Calculated properties

As measured, unstrained La2Si2O7 (P-1) has a volume of 13.17 Å³/atom (diffraction). We ran MACE-MPA-0+D3(BJ) (machine-learned potential) on La2Si2O7 (space group Fd-3m) (-1.6% uniaxial strain along [001]) and found that its mean atomic volume is 11.2 Å³ per atom.